Simulation summary

YPt3B (R-3m)
functional: PET-OMat-S (machine-learned potential)
ΔHf: -0.77 eV atom⁻¹

Ga4AsN3 (Cm)
functional: DFT (LDA)
ΔHf: -0.51 eV atom⁻¹

Na2LiS3 (#38)
functional: DFT-PBE
remark: doubtful: it includes the strain energy of another functional's geometry
ΔHf: -0.84 eV atom⁻¹

Pb5SSe4 (I4/mmm)
functional: DFT-PBEsol
ΔHf: -0.54 eV atom⁻¹

Nb2Mo2Se5Te3 (#6)
functional: PBE+D3(BJ)
ΔHf: -0.59 eV atom⁻¹

WMo4C5 (#38)
functional: BLYP
remark: doubtful: it includes the strain energy of another functional's geometry
ΔHf: -0.16 eV atom⁻¹

SrMg2Sb2 (#164)
functional: DFT-r2SCAN
ΔHf: -0.93 eV atom⁻¹

Cu2CdSnO4 (C2/m)
functional: DFT-PBEsol
ΔHf: -1.08 eV atom⁻¹

TaNbRu5Rh (Pmm2)
functional: AM05
ΔHf: -0.22 eV atom⁻¹

Zr4Nb2CN5 (Pm)
functional: DFT-PBE
remark: doubtful: it includes the strain energy of another functional's geometry
ΔHf: -1.38 eV atom⁻¹

hafnium titanate (HfTiO4) (#4)
functional: DFT-PBE
remark: doubtful: it includes the strain energy of another functional's geometry
ΔHf: -3.15 eV atom⁻¹
experimental value: HfTiO4 (orthorhombic alpha-PbO2 type, disordered, Pbcn): formation enthalpy = -2034 kJ/mol (powder, 298 K, oxide-melt solution calorimetry with tabulated oxide enthalpies)

AuBiS2 (#156)
functional: SevenNet-0 (machine-learned potential)
remark: doubtful: it includes the strain energy of another functional's geometry
ΔHf: -0.13 eV atom⁻¹

Li2WO3 (#15)
functional: DFT-PBEsol
remark: doubtful: it includes the strain energy of another functional's geometry
ΔHf: -2.05 eV atom⁻¹

Ni3In2S2 (#166)
functional: PET-OMat-S (machine-learned potential)
ΔHf: -0.42 eV atom⁻¹

SrCaIr3O8 (R3m)
functional: MACE-MPA-0 (machine-learned potential)
ΔHf: -1.60 eV atom⁻¹

Ni9Al2Ge (#123)
functional: DFT-PBE
remark: doubtful: it includes the strain energy of another functional's geometry
ΔHf: -0.37 eV atom⁻¹

RuNi2Cu2 (#139)
functional: DFT-PBEsol
ΔHf: 0.18 eV atom⁻¹

TiTaW (Imma)
functional: DFT-PBEsol
ΔHf: -0.01 eV atom⁻¹

Pb6SnTe7 (R-3)
functional: SevenNet-0 (machine-learned potential)
ΔHf: -0.42 eV atom⁻¹

Pb3Ge5 (C222)
functional: MS2
remark: doubtful: it includes the strain energy of another functional's geometry
ΔHf: 0.20 eV atom⁻¹

rock salt scandium monosulfide
functional: DFT-PBEsol
ΔHf: -2.03 eV atom⁻¹
experimental value: formation enthalpy = -413 kJ/mol (powder, 298 K, mass-loss Knudsen effusion)

Y3Sc4N7 (#12), C2/m ordering, 52% unlike pairs
functional: DFT-PBE
ΔHf: -1.78 eV atom⁻¹

Mg3HgSTe3 (#25)
functional: DFT-PBEsol
ΔHf: -0.71 eV atom⁻¹

Zr3Nb3CN5 (#8)
functional: PET-OMAD-S (machine-learned potential)
ΔHf: -1.48 eV atom⁻¹